{"formula": "K2Te2Se", "sg": "Immm, orthorhombic", "xc": "an independent-particle absorption spectrum (r2SCAN+rVV10, shifted to HSE06's gap)", "Δn(589 nm)": 1.897, "589 nm refractive index": 4.42, "theoretical optical absorption edge minus bandgap [eV]": 0.50}
{"formula": "SeI2", "sg": "P42/mnm", "xc": "rev-vdW-DF2", "ΔHf [eV per atom]": 0.11}
{"formula": "SrTeO3", "sg": "R3c", "xc": "r2SCAN", "ΔHf [eV per atom]": -2.03}
{"formula": "NaCa3SbTe5", "sg": "Cm, monoclinic", "xc": "r2SCAN", "volume [A^3/atom]": 32.3}
{"formula": "Li2SrSnS4", "sg": "I-42m", "xc": "r2SCAN+rVV10", "K0 [GPa]": 44}
{"formula": "TmPtGa", "sg": "Pnma, orthorhombic", "xc": "r2SCAN", "crystal density [g/cm³]": 12.80, "decomposition energy (negative if stable) [meV per atom]": -71, "electronic DOS g(EF) [per eV per atom]": 0.45}
{"formula": "Li10PbSi2O10", "sg": "C2/m, monoclinic", "xc": "r2SCAN, averaged at 300 K", "avg. mh* [mₑ]": 5.73}
{"formula": "zircon-type YAsO4", "sg": "I41/amd", "xc": "r2SCAN", "crystal density [g/cm³]": 4.81, "decomposition energy (negative if stable) [meV per atom]": -191, "atomization energy per atom [eV per atom]": 5.68, "measured": "density = 4.85 g/cm³ (chernovite (zircon type))"}
{"formula": "CNOF5", "sg": "P1", "xc": "BSE on r2SCAN", "N K-edge linear dichroism [Mb]": 24.217, "BSE depth of the lowest-energy N K-edge XAS peak below the CBM [eV]": 10}
{"formula": "PbCl4", "sg": "C2/c", "xc": "r2SCAN+rVV10", "crystal density [g/cm³]": 3.93, "decomposition energy (negative if stable) [meV per atom]": 109, "atomization energy per atom [eV per atom]": 2.52}
{"formula": "LiCaN", "sg": "P4/nmm, tetragonal", "xc": "HSE06", "theoretical bandgap energy [eV]": 2.44}
{"formula": "tetragonal Ag2HgI4", "xc": "r2SCAN+rVV10", "electron effective mass for density of states calculations [mₑ]": 0.26, "electron effective mass in the lightest direction [mₑ]": 0.27, "effective electron mass mn* in the direction of largest mass [mₑ]": 0.29, "vertical energy gap from the conduction band edge to the next band up [eV]": 2.24, "DOS effective mass md* for holes [mₑ]": 1.77, "effective hole mass mh* along the direction of smallest mass [mₑ]": 0.90}
{"formula": "Sr2HfTiO6", "sg": "P21/c, monoclinic", "xc": "r2SCAN", "ΔHf [eV per atom]": -3.54}
{"formula": "Li2SeO4·H2O", "sg": "P1, triclinic", "xc": "r2SCAN", "remark": "without LO-TO splitting", "highest Γ-point phonon frequency [cm⁻¹]": 3712}
{"formula": "CaNiN", "sg": "P42/mmc", "xc": "r2SCAN+rVV10", "crystal density [g/cm³]": 4.32, "atomization energy per atom [eV per atom]": 4.76}
{"formula": "HfZr", "sg": "Pmma", "xc": "PBEsol", "resistivity of a square wire of width 8 nm at room temperature [μΩ·cm]": 48.7}
{"formula": "LiBO2", "sg": "C2", "xc": "r2SCAN", "magnetic moment [μ_B/atom]": 0.00}
{"formula": "Ru3B4", "sg": "P63/mmc, hexagonal", "xc": "r2SCAN", "volume [A^3/atom]": 9.6}
{"formula": "NaTaO3", "sg": "R3c, rhombohedral", "xc": "r2SCAN", "static εr": 86.9, "measured": "NaTaO3 (Pnma): static permittivity = 113.8 (polycrystal, microwave measurement at 3.52 GHz)"}
{"formula": "Ba10Te8I9Cl3", "sg": "P4, tetragonal", "xc": "r2SCAN+rVV10", "theoretical Kane energy at the minimum direct band gap [eV]": 2.95}
{"formula": "AuGa4", "sg": "I4/mmm, tetragonal", "xc": "r2SCAN", "crystal density [g/cm³]": 8.25, "atomization energy per atom [eV per atom]": 3.01, "electronic DOS g(EF) [per eV per atom]": 0.279}
{"formula": "CdP4", "sg": "P21/c", "xc": "r2SCAN+rVV10 with independent particles and HSE06's gap", "independent-particle electronic dielectric constant": 10.98, "polarization anisotropy of the absorption onset [eV]": 0.52, "maximum theoretical power conversion efficiency (PCE) of a solar absorber layer 500 nm thick [%]": 22.6, "α(589 nm) [per μm]": 7.44}
{"formula": "G-La2Si2O7", "sg": "P21/c", "xc": "r2SCAN", "K0 [GPa]": 88}
{"formula": "YBi2O4I", "sg": "P4/mmm, tetragonal", "xc": "r2SCAN+rVV10", "crystal density [g/cm³]": 7.97, "decomposition energy (negative if stable) [meV per atom]": -68, "atomization energy per atom [eV per atom]": 4.94}
{"formula": "Li2CuAs", "sg": "F-43m, cubic", "xc": "HSE06", "theoretical bandgap energy [eV]": 1.44}
{"formula": "Cs4HgTeF4", "sg": "P3m1, trigonal", "xc": "rev-vdW-DF2", "magnetic moment [μ_B/atom]": 0.00}
{"formula": "TlBiTi2O6", "sg": "I4mm, tetragonal", "xc": "r2SCAN", "magnetic moment [μ_B/atom]": 0.00}
{"formula": "AlTh2SiN5", "sg": "Ima2, orthorhombic", "xc": "r2SCAN", "crystal density [g/cm³]": 8.69, "decomposition energy (negative if stable) [meV per atom]": 11, "atomization energy per atom [eV per atom]": 6.54}
{"formula": "K4Au2O", "sg": "I4/mmm, tetragonal", "xc": "r2SCAN+rVV10", "magnetic moment [μ_B/atom]": 0.00}
{"formula": "TbPd2P2", "sg": "P-3m1, trigonal", "xc": "r2SCAN", "remark": "4f moments left out", "magnetic moment [μ_B/atom]": 0.00, "measured": "TbPd2P2 (I4/mmm): saturation moment per atom = 1.8 μB (single crystal, in a saturating field, 2 K, extraction magnetometry)"}
{"formula": "NaAlSe2", "sg": "I4/mcm, tetragonal", "xc": "the Wannier-Mott model (on r2SCAN's masses and permittivity)", "exciton radius in the hydrogenic Wannier-Mott model [Å]": 12.7, "exciton binding energy in the hydrogenic Wannier model [eV]": 0.108}
{"formula": "CaPt6B4", "sg": "P-3m1, trigonal", "xc": "r2SCAN+rVV10, from the optical spectrum", "ωp,intra [eV]": 4.27}